BTO (BaTiO3) (space group Amm2), +3.6% (001) biaxial strain / DFT (r2SCAN) / calculated direct gap Eg,dir: 2.724 eV [experiment: unstrained BaTiO3 (P4mm): smallest direct gap 3.05 eV (298 K, optical absorption)]
ordered Sn0.25Si0.75C (space group P-43m), ε_[111] = -3.6%, uniaxial / HSE06@PBE / calculated direct gap Eg,dir: 2.336 eV
MgZnO2 (space group R3m) / HSE06@PBE / calculated direct gap Eg,dir: 3.341 eV [experiment: MgZnO2 (alloy, P63mc): band gap 4.5 eV (film)]
Li5AgCl6 (space group C2/m), -2% (010) biaxial strain / DFT (LDA) / calculated direct gap Eg,dir: 3.596 eV